Calculated properties

Y2Mo4O15 (space group P21/c), on the r2SCAN structure by r²SCAN0 => calculated energy band gap 5.84 eV; vs experiment: optical gap 3.5 eV (roughly, from a Tauc plot for an indirect gap, at an unstated temperature, by diffuse reflectance, on a powder)
calcite-type vanadium borate by RPBE => net spin moment 0.40 Bohr magnetons per atom; vs experiment: net moment 0.362 μB/atom (from static magnetisation)
trigonal calcium iodide (CaI2) (space group P-3m1, trigonal) by DFT (PBEsol) => lattice parameter c 7.093 angstrom; vs experiment: a = 4.48, c = 6.96 Å (diffraction)
hexagonal lanthanum oxysulfide (space group P-3m1, trigonal), r²SCAN-relaxed geometry by DD-RSH-CAM with spin-orbit coupling => calculated energy band gap 4.71 eV
B2 PdAl (space group Pm-3m) by B3LYP => heat of formation -0.98 eV atom⁻¹; vs experiment: PdAl (phase not stated): formation enthalpy -180 kJ/mol
CdI2-type manganese iodide by hybrid DFT (HSE06) => volume per atom 38.3 Å³ per atom
cubic Laves phase LaAl2 (space group Fd-3m) by vdW-DF2 => c33 123 GPa, c44 35.3 GPa, c66 35.3 GPa
C15 NdPt2 by r²SCANh => length of lattice vector a 7.739 angstrom; vs experiment: a = 7.694 Å (C15 Cu2Mg type)
hexagonal Bi2Ge3O9 (space group P6_3/m, hexagonal) by r²SCAN+rVV10, corrected for spin-orbit coupling => heat of formation -1.63 eV atom⁻¹
Ti3O5(OH)2 (space group C2/m) by LAK => heat of formation -2.71 eV atom⁻¹
tetragonal CsPb2Br5 (space group I4/mcm) by rVV10 => volume per atom 34.1 Å³ per atom
PtS (space group P42/mmc), on the r2SCAN structure by TASK => calculated energy band gap 1.12 eV; vs experiment: optical gap 0.8 eV (298 K)